orthorhombic calcium iron arsenide (Fmmm, No. 69) / MACE-MPA-0 (machine-learned potential) / average volume per atom 16.0 A^3/atom
triclinic InGa3P3As (P1, No. 1) / r²SCAN / average volume per atom 22.1 A^3/atom
orthorhombic lanthanum aluminum oxide (Imma, No. 74) / PBEsol / average volume per atom 10.8 A^3/atom; vs experiment: LaAlO3 (Pm-3m): volume = 11.08 Å³/atom (diffraction)
tetragonal MnNiO2 (P4/mmm, No. 123) / PET-OMat-S (machine-learned potential) (remark: not the ground state) / average volume per atom 10.5 A^3/atom
orthorhombic aluminum oxide chloride (Pmmn, No. 59) / PBE+D3(BJ) / average volume per atom 15.0 A^3/atom; vs experiment: volume = 16.71 Å³/atom (diffraction)
Si3Sn2Ge (Cm) / PBEsol / average volume per atom 24.9 A^3/atom
HfSnO4 (I41/amd) / MACE-MPA-0 (machine-learned potential) / average volume per atom 13.4 A^3/atom
Sr2TeS (P4/mmm) / vdW-DF-C09 / average volume per atom 31.5 A^3/atom